With r2SCAN, we obtain for LuPt₂Al₂ [P4/nmm, #129] (uniaxial strain ε = +1% along [110]) a volume of 17.8 Å³ per atom. With CHGNet 0.3.0 (machine-learned potential), we obtain for Zr2Si [I4/mcm] (-2.4% uniaxial strain along [110]) a volume of 19.6 Å³ per atom. Experimentally, unstrained Zr2Si (I4/mcm) has a volume of 19.39 Å³/atom (diffraction).